Calculated properties

1. Sn2TiSe6 [#12], under biaxial strain of -3% in the (001) plane, other dimensions fixed: r²SCAN+rVV10 average distance from each atom to its closest neighbor 2.611 Å, minimum first-shell coordination distance d_min of Sn 2.652 Å, longest Sn–X distance (X = first-shell neighbor) 2.743 Å
2. C (carbon) [#166], [1-100]–[0001] shear strain: +3.6%: rVV10 (remark: doubtful: the k-mesh, or the interpolation on it, may be too coarse; without LO-TO splitting) ω_max(Γ) 1564 cm-1; vs measured: unstrained C (diamond, Fd-3m): highest zone-centre phonon 1332 cm⁻¹ (single crystal, Raman)
3. Y3PSe2 [P-3m1]: PET-OMat-S (machine-learned potential) average volume per atom 23.6 A^3/atom
4. MgHfPd2 [Fm-3m]: SOGGA electronic density of states near the Fermi level (within about 0.2 eV) 0.567 states/eV per atom, mean Fermi speed 6.093 10⁵ m/s
5. CdCaF4 [#123]: DFT-r2SCAN average volume per atom 13.3 A^3/atom
6. IrAsTe [#31]: DFT (LDA) average volume per atom 20.2 A^3/atom
7. Ba2P2O7 (dibarium diphosphate) [#12]: DFT-PBEsol m_e* 0.50 m0
8. Ta2Ru2IrCo3 [C2/m]: DFT-HSE06 Debye temperature from elastic constants 464.6 K
9. LaIrZn [P-6m2], +2.4% uniaxial strain along [1-100]: rev-vdW-DF2 electronic density of states near the Fermi level (within about 0.2 eV) 0.506 states/eV per atom, mean Fermi speed 4.139 10⁵ m/s, total energy per atom referenced to zero strain 0.726 meV/atom, σ_uniaxial (tensile > 0) 0.179 GPa
10. ordered Cs0.25Rb0.75Sr0.5Ca0.5As [#42], at 1 GPa: DFT-PBEsol (remark: doubtful) static ε_r 13.1
11. CaRhAs [P-6m2]: PBEsol+DMFT largest long-lived d-shell local moment in the paramagnetic state 0.093 μB, maximum instantaneous local moment of a d shell 1.124 μB, m*/m_band 1.103
12. VRhZn [P4/nmm], -1% biaxial strain in the (001) plane: optB88-vdW total energy per atom referenced to zero strain 1.890 meV/atom, average of the two in-plane principal stresses (tension taken as positive) -2.154 GPa
13. Sn2Ru [#140]: r²SCAN+rVV10 average volume per atom 19.3 A^3/atom; vs measured: volume 19.37 Å³/atom (diffraction)
14. In3Ga3Sb2P4 [Cm]: r²SCAN+D3(BJ)-ATM average volume per atom 25.2 A^3/atom
15. ordered Rb0.25K0.75BrF [#38]: SevenNet-0 (machine-learned potential) average volume per atom 26.5 A^3/atom
16. Al2In2N3P [#8], under uniaxial strain of +1.5% in the [001] direction: DFT-PBEsol average volume per atom 15.1 A^3/atom
17. Zn3LiRbO4 [#8]: DFT-PBEsol bulk modulus K 90 GPa
18. HfZnN2 [#122]: MS0 E_f -0.96 eV/atom
19. VNbTaN3 [#8]: r²SCAN+SOC electronic density of states near the Fermi level (within about 0.2 eV) 0.077 states/eV per atom
20. SnZn2Te2Se2 [#3]: HISS+SOC calculated electronic band gap 0.79 eV
21. Mg4KPAs2 [#123]: PET-MAD-S 1.6+D3(BJ) (machine-learned potential) bulk modulus K 31 GPa
22. antiperovskite Rb3AuO [Pm-3m]: DFT-PBEsol polycrystalline longitudinal sound velocity 2.567 km/s, polycrystalline shear wave velocity 1.456 km/s, Debye temperature from elastic constants 150.5 K
23. ordered In0.875Al0.125Sb [#160]: DFT-r2SCAN average volume per atom 34.5 A^3/atom
24. ordered Na0.8Cs0.2I [#71]: B3PW91 calculated electronic band gap 4.77 eV
25. LiCsTeBr6 [#149]: TASK (remark: doubtful) m_e* 3.83 m0
26. GaAl3N4 [R-3m]: DFT-r2SCAN average volume per atom 8.5 A^3/atom
27. ordered CuAlSe0.5S1.5 [#5]: SevenNet-0 (machine-learned potential) average volume per atom 19.5 A^3/atom
28. tetragonal platinous sulfide, [110]–[001] shear strain: +2.25%: PET-MAD-S 1.6 (machine-learned potential) total energy per atom referenced to zero strain 0.721 meV/atom, σ_shear 0.559 GPa
29. CuAl4 [R-3m]: DFT-PBEsol electronic density of states near the Fermi level (within about 0.2 eV) 0.373 states/eV per atom, Voigt–Reuss–Hill shear modulus 36.87 GPa, Hill-averaged Young's modulus 97.89 GPa, C11 140.5 GPa, C12 66.63 GPa, C13 68.45 GPa
30. ordered W0.625Mo0.375 [#6]: DFT-r2SCAN E_f 0.11 eV/atom
31. ordered LaAuSb0.5P0.5 [#156]: DFT-PBEsol bulk modulus K 88 GPa
32. D022 vanadium trialuminide, (110)-plane biaxial strain: -0.5%: HISS average volume per atom 14.1 A^3/atom